CsSbSe2 [P-1, no. 2] was studied in hybrid DFT (HSE06), where its theoretical lowest direct bandgap equals 2.38 eV and its theoretical band gap in the presence of spin-orbit coupling equals 2.26 eV.
Within r²SCAN+rVV10, K3TaSe4 [Pmn2_1, no. 31] is found to have a theoretical lowest direct bandgap of 2.88 eV.
Be2GaGe2N5 [P21] was studied in hybrid DFT (HSE06), where its theoretical lowest direct bandgap equals 4.46 eV and its theoretical band gap in the presence of spin-orbit coupling equals 4.46 eV.
Within hybrid DFT (HSE06), Rb3Na(TeO3)2 [P-3, no. 147] is found to have a theoretical lowest direct bandgap of 5.09 eV.
ZnInSnN3 [C222, no. 21] was studied in hybrid DFT (HSE06), where its theoretical lowest direct bandgap equals 0.91 eV and its theoretical band gap in the presence of spin-orbit coupling equals 0.91 eV.
Within hybrid DFT (HSE06), LaTiS3 [Pnma, no. 62] is found to have a theoretical lowest direct bandgap of 1.25 eV.
pyrochlore Dy2Pt2O7 was studied in hybrid DFT (HSE06) (remark: 4f levels left out), where its theoretical lowest direct bandgap equals 3.61 eV.
Cs2Al4SiP6 [P-4m2, no. 115] was studied in hybrid DFT (HSE06), where its theoretical lowest direct bandgap equals 0.79 eV.
Ba2CuO(PO4) [Pbcm, no. 57] was studied in hybrid DFT (HSE06), where its theoretical lowest direct bandgap equals 3.35 eV and its theoretical band gap in the presence of spin-orbit coupling equals 3.34 eV.
GeSe2 [Fdd2, no. 43] was studied in hybrid DFT (HSE06), where its theoretical lowest direct bandgap equals 2.53 eV. When GeSe2 (P21/c) is measured, the band gap is 2.5 eV (crystalline).
Ca20Si8O33(CO3)3 [P1] was studied in hybrid DFT (HSE06), where its theoretical lowest direct bandgap equals 4.99 eV.
Within hybrid DFT (HSE06), HgCd2Se2S [Cmc2_1, no. 36] is found to have a theoretical lowest direct bandgap of 1.20 eV.
Within hybrid DFT (HSE06), SrCe2O4 [Cc, no. 9] is found to have a theoretical lowest direct bandgap of 3.37 eV and a theoretical band gap in the presence of spin-orbit coupling of 3.34 eV.
Nb2Mo2O11 [Imm2] was studied in hybrid DFT (HSE06), where its theoretical lowest direct bandgap equals 4.02 eV.
CsSbS2 [C2/c, no. 15] was studied in hybrid DFT (HSE06), where its theoretical lowest direct bandgap equals 2.55 eV and its theoretical band gap in the presence of spin-orbit coupling equals 2.50 eV.
Within hybrid DFT (HSE06), Tl6La4TiTa4O21 [P4/m, no. 83] is found to have a theoretical lowest direct bandgap of 3.07 eV.
Within hybrid DFT (HSE06), Rb6Cu3MnTa2Se4S8 [Fddd, no. 70] is found to have a theoretical lowest direct bandgap of 0.75 eV and a theoretical band gap in the presence of spin-orbit coupling of 0.75 eV.
Tl3ScIn2Se6 [P-3m1, no. 164] was studied in hybrid DFT (HSE06), where its theoretical lowest direct bandgap equals 1.46 eV and its theoretical band gap in the presence of spin-orbit coupling equals 0.65 eV.
Na2MoO4 [R-3, no. 148] was studied in hybrid DFT (HSE06), where its theoretical lowest direct bandgap equals 6.20 eV and its theoretical band gap in the presence of spin-orbit coupling equals 6.18 eV. As measured, Na2MoO4 (Fd-3m) has an optical gap of 4.57 eV (absorption edge from [F(R)hv]^2 plot, UV-Vis diffuse reflectance).
Within hybrid DFT (HSE06), pyrochlore Lu2Ti2O7 is found to have a theoretical lowest direct bandgap of 4.47 eV, a mass per unit volume of 7.42 g/cm^3 and a decomposition energy ΔE_d (compound minus competing phases) of 21 meV/atom. Experiment gives it a density of 7290 kg/m³.
Within r²SCAN+rVV10, Zn3BeTe4 [P6_3mc, no. 186] is found to have a theoretical lowest direct bandgap of 2.16 eV.
Within hybrid DFT (HSE06), SrCa2O2(O2) [P4/nmm, no. 129] is found to have a theoretical lowest direct bandgap of 4.50 eV.
Rb5Ti4O6F9 [C2/c, no. 15] was studied in hybrid DFT (HSE06), where its theoretical lowest direct bandgap equals 4.48 eV, its theoretical band gap in the presence of spin-orbit coupling equals 4.48 eV, its mass per unit volume equals 4.13 g/cm^3 and its decomposition energy ΔE_d (compound minus competing phases) equals 46 meV/atom.
Tl8HfTi3O20 [Pm, no. 6] was studied in hybrid DFT (HSE06), where its theoretical lowest direct bandgap equals 1.81 eV and its mass per unit volume equals 9.14 g/cm^3.
Within HSEsol, Cs2AgInCl6 double perovskite [Fm-3m, no. 225] is found to have a theoretical lowest direct bandgap of 2.33 eV, a theoretical band gap in the presence of spin-orbit coupling of 2.31 eV, a mass per unit volume of 4.14 g/cm^3 and a decomposition energy ΔE_d (compound minus competing phases) of -12 meV/atom.
Within hybrid DFT (HSE06), chalcopyrite CdSiAs2 is found to have a theoretical lowest direct bandgap of 1.51 eV and a theoretical band gap in the presence of spin-orbit coupling of 1.47 eV. Experiment gives CdSiAs2 (I-42d) a band gap of 1.55 eV (chalcopyrite) and a band gap of 1.51 eV (chalcopyrite).
Within HSE06+D3, Cs3AsSe3 [P2_13, no. 198] is found to have a theoretical lowest direct bandgap of 2.94 eV and a mass per unit volume of 4.29 g/cm^3.
Within hybrid DFT (HSE06), Sr3LaSbTe3 [P4/mmm, no. 123] is found to have a theoretical lowest direct bandgap of 0.65 eV.
AsSe2 [C2/m, no. 12] was studied in hybrid DFT (HSE06), where its theoretical lowest direct bandgap equals 1.25 eV.
LaNb3O9 [Pnma, no. 62] was studied in hybrid DFT (HSE06), where its theoretical lowest direct bandgap equals 3.59 eV.
BN [P6_3mc, no. 186] was studied in hybrid DFT (HSE06), where its theoretical lowest direct bandgap equals 9.12 eV. Experimentally, BN (hexagonal (h-BN), P63/mmc) has a smallest direct gap of 6.4 eV (film, 300 K, photocurrent spectroscopy).
Within hybrid DFT (HSE06), BaLa2ZnO5 [I4/mcm, no. 140] is found to have a theoretical lowest direct bandgap of 4.93 eV and a theoretical band gap in the presence of spin-orbit coupling of 4.61 eV. As measured, BaLa2ZnO5 (I4/mcm) has an optical gap of 4.7 eV (roughly, from a Tauc plot for an indirect gap, at an unstated temperature, by diffuse reflectance, on a powder).